Simulation summary

H2FeO2, sheet, -0.5% biaxial strain in its plane; HSE06; net moment 0.8 μB per atom
B2 NiMn, at 16 GPa; r2SCAN; net moment 2.3 μB per atom
monoclinic LiCrS$_2$ in C2/m, No. 12; rSCAN; net moment 0.0 μB per atom
half-Heusler ErNiBi; PBEsol; net moment 0.9 μB per atom
Co2FeSi in Fm-3m; WC; net moment 1.3 μB per atom [lab value: saturation moment per atom 1.492 μB (L2_1 Heusler, 5 K, SQUID magnetometry)]
tetragonal Fe$_3$Co$_2$ in I4/mmm, No. 139, +2.25% biaxial strain in the (001) plane, other dimensions held; revPBE; net moment 2.3 μB per atom
orthorhombic MnCoNi$_2$ in Pmmm, No. 47, -1.6% biaxial strain in the (001) plane; r2SCAN (remark: not the ground state); net moment 1.7 μB per atom
orthorhombic Ca$_2$RuO$_4$ in Cmce, No. 64; optB88-vdW; net moment 0.2 μB per atom
tetragonal BaMnPAs in I4/mmm, No. 139, at 2 GPa; PBEsol; net moment 0.0 μB per atom
tetragonal LaMnZn$_2$ in P4/mmm, No. 123, -2.25% biaxial strain in the (001) plane; PBE; net moment 0.8 μB per atom
Na5CoSO2 in P4/mmm, -0.5% biaxial strain in the (001) plane; vdW-DF-cx; net moment 0.2 μB per atom
rhombohedral RuCo$_3$ in R-3m, No. 166; rSCAN; net moment 1.5 μB per atom
HfMn3Fe3SiGe5 in P2, -1.6% biaxial strain in the (100) plane; PBEsol; net moment 0.7 μB per atom
orthorhombic Ti$_4$V$_4$CN$_7$ in Amm2, No. 38; BLYP (remark: doubtful); net moment 0.1 μB per atom
wüstite (FeO), +1.6% biaxial strain in the (111) plane; LDA; net moment 2.0 μB per atom
hexagonal CoNi in P6$_3$/mmc, No. 194, on the lattice of CoCu; r2SCAN; net moment 1.2 μB per atom [lab value: unstrained Co0.5Ni0.5 (alloy, Fm-3m): saturation moment per atom 1.14 μB]
hexagonal CsTiCl$_3$ in P6$_3$/mmc, No. 194, -1.5% biaxial strain in the (0001) plane, other dimensions held; vdW-DF-cx (remark: doubtful: the k-mesh, or the interpolation on it, may be too coarse); net moment 0.2 μB per atom
hexagonal Mn$_3$Fe$_3$Sn$_2$ in P-6m2, No. 187; r2SCAN; net moment 2.1 μB per atom
MnSb$_2$F$_{12}$, sheet; HSE03; net moment 0.3 μB per atom
Fe2Pt3Ni3 in Pmm2, +2.4% biaxial strain in the (001) plane, other dimensions held; SCAN; net moment 1.3 μB per atom
hexagonal Ca$_3$VAl$_5$ in P6$_3$/mmc, No. 194; PBE; net moment 0.0 μB per atom
hexagonal Y$_8$NiIn$_3$ in P6$_3$mc, No. 186; PBE; net moment 0.0 μB per atom
orthorhombic NiFe in Pmmn, No. 59, +2% biaxial strain in the (001) plane; LDA; net moment 1.6 μB per atom [lab value: unstrained Fe0.5Ni0.5 (alloy, Fm-3m): saturation moment per atom 1.69 μB (experimental value quoted from Swartzendruber et al.)]
orthorhombic RbVMnO$_6$ in Imma, No. 74; LDA; net moment 0.1 μB per atom
orthorhombic FeB in Pnma, No. 62, +1% uniaxial strain along [001]; r2SCAN; net moment 0.9 μB per atom [lab value: unstrained FeB (Pnma): saturation moment per atom 0.56 μB (extrapolated to 0 K)]
hexagonal VMnFe$_4$ in P-6m2, No. 187, +3% biaxial strain in the (0001) plane, other dimensions held; WC (remark: doubtful); net moment 1.4 μB per atom
orthorhombic Ca$_2$Mn$_3$O$_5$ in Cmmm, No. 65; PBE+U; net moment 1.4 μB per atom
trigonal HfVPtSe$_6$ in P3m1, No. 156; PBE; net moment 0.1 μB per atom
tetragonal MgMnGe in P4/nmm, No. 129, -1.5% uniaxial strain along [001]; WC; net moment 0.7 μB per atom
orthorhombic FeCoP in Amm2, No. 38; RPBE; net moment 0.7 μB per atom
tetragonal KFe$_2$BiAs in I4mm, No. 107, +2.25% biaxial strain in the (100) plane; r2SCAN; net moment 0.9 μB per atom
CrOBr, sheet, +3% biaxial strain in its plane; r2SCAN; net moment 1.0 μB per atom